First-principles data

Calculations on RhCu4Ag4 (I4/mmm) with PET-OMat-S (machine-learned potential) yield a ΔEf of 0.13 eV atom⁻¹.
Calculations on ψ-In2Au3 with r2SCAN yield an a of 4.625 Å, a lattice constant c of 5.743 Å, a mass density of 12.81 g/cm^3, a mean nearest-neighbor separation of 2.796 Å and a shortest interatomic distance involving Au of 2.772 Å. Experiment gives In2Au3 (P-3m1) a = 4.537, c = 5.659 Å (X-ray diffraction).
With HSE06, we obtain for RbLi2YCl6 (R-3) a theoretical direct band gap of 6.921 eV.
With r2SCAN, we obtain for Ga2Pd2U (I4/mmm, No. 139) an average DOS within approximately ±0.4 eV of the Fermi level of 0.788 states/eV per atom and a largest local magnetic moment (spin contribution) of 2.710 μ_B.
With r2SCAN, we obtain for MoW2O6 (P-31m, No. 162) a mass density of 9.508 g/cm^3, a mean nearest-neighbor separation of 1.976 Å, an a of 4.814 Å, a lattice constant c of 4.870 Å and a mean bond length between the W site and its 6 nearest neighbours of 2.054 Å.
Calculations on a sheet of ScGeBiTe4 (isotropic in-plane strain of +1%) with HSE06 yield a theoretical band-gap energy of 1.22 eV.
Calculations on MnCaCl6 (R-3, No. 148) with r2SCAN yield a mean atomic volume of 24.0 Å³/atom.
With r2SCAN, we obtain for CuPd6Pt (P4/mmm, No. 123) a mass density of 12.74 g/cm^3, a mean nearest-neighbor separation of 2.717 Å, an a of 3.876 Å, a lattice constant c of 7.786 Å and a mean bond length between the Cu site and its 12 nearest neighbours of 2.720 Å.
Calculations on Cu4Mg4LaCa (P-1, No. 2) with HSE06 yield a ΔEf of -0.13 eV atom⁻¹.
Calculations on Zn8SeTe7 (Pmm2) with PET-OMat-S+D3(BJ) (machine-learned potential) yield a bulk modulus B0 of 50 GPa.
With LDA, we obtain for Mn2C (I4/mcm, No. 140) (remark: doubtful: it includes the strain energy of another functional's geometry) a ΔEf of 0.22 eV atom⁻¹.
With N12, we obtain for SnNa2BrI3 (I4mm, No. 107) (P = 1.5 GPa) a mean atomic volume of 39.1 Å³/atom.
Calculations on cubic VSrO3 with PBEsol (remark: doubtful: the k-mesh, or the interpolation on it, may be too coarse) yield a net magnetic moment μ of 0.07 μB per atom.
With PET-OMat-S (machine-learned potential), we obtain for Zr8FeCoZn2 (I4/mmm) a polycrystalline shear modulus in the Voigt-Reuss-Hill approximation of 32.31 GPa, an isotropic Young's modulus in the Voigt–Reuss–Hill (VRH) scheme of 87.60 GPa, a stiffness matrix element C11 of 139.5 GPa, a stiffness matrix element C12 of 92.11 GPa, a stiffness matrix element C13 of 79.37 GPa and a stiffness matrix element C33 of 132.0 GPa.
With PBEsol, we obtain for Al5Co (P-3m1, No. 164) a mean atomic volume of 14.7 Å³/atom.
Calculations on Ag4SbBi (F-43m, No. 216) with HSE06 yield a lowest zone-center optical phonon frequency (negative if imaginary) of 17.69 1/cm.
With PBEsol, we obtain for SnIrTiLi (F-43m, No. 216) a static εr of 31.6.
Calculations on Pt2Al3 (P-3m1) (+2.25% shear strain between [0001] and [1-100]) with CHGNet 0.3.0 (machine-learned potential) yield an E_strained − E_unstrained of 0.517 meV per atom and a shearing stress of 0.384 GPa.
Calculations on Zn2SbTi3O8 (R-3m) with PBEsol (remark: without LO-TO splitting) yield an ω_max(Γ) of 604 1/cm.
With r2SCAN, we obtain for MgSn3C4N8 (R-3m) an electron effective mass of 0.56 m0.
With r²SCAN+rVV10, we obtain for MoWSn2Se8 (P3m1, No. 156) (strained +6.75% in shear between [0001] and [1-100]) a theoretical band-gap energy of 0.00 eV.
Calculations on Mn2Fe3Co2Pt (C2/m) (+2.4% uniaxial strain along [001]) with PBEsol yield a net magnetic moment μ of 2.21 μB per atom.
Calculations on Co3FeB4 (Pm, No. 6) (ε_[010] = -1.5%, uniaxial) with OFR2 yield an average DOS within approximately ±0.2 eV of the Fermi level of 0.432 states/eV per atom, a spin polarization near the Fermi level of -42.22 % and a largest local magnetic moment (spin contribution) of 1.107 μ_B.
With r2SCAN, we obtain for NiCo2RuGe2 (P3m1, No. 156) (in the RuCo2NiSi2 lattice) (remark: doubtful) an orbital magnetic moment μL of the most magnetic species of 0.026 μ_B.